wadsleyite-type Zn2SiO4: calculated and measured properties

### Volume
| source | value | notes |
|---|---|---|
| DFT (PBEsol) | 9.941 Å³/atom | calculated |
| HSE06 hybrid DFT | 9.983 Å³/atom | calculated |
| r2SCAN meta-GGA | 9.881 Å³/atom | calculated |
| rigid-ion Morse (force field) | 9.566 Å³/atom | calculated |
| PET-OMAD-S (machine-learned potential) | 9.902 Å³/atom | calculated |
| PET-MAD-S 1.6 (machine-learned potential) | 9.867 Å³/atom | calculated |
| expt. | 9.90 Å³/atom | diffraction |

### Density
| source | value | notes |
|---|---|---|
| HSE06 hybrid DFT | 5.295 g/cm³ | calculated |
| r2SCAN meta-GGA | 5.35 g/cm³ | calculated |
| expt. | 5.34 g/cm³ | beta (modified spinel) |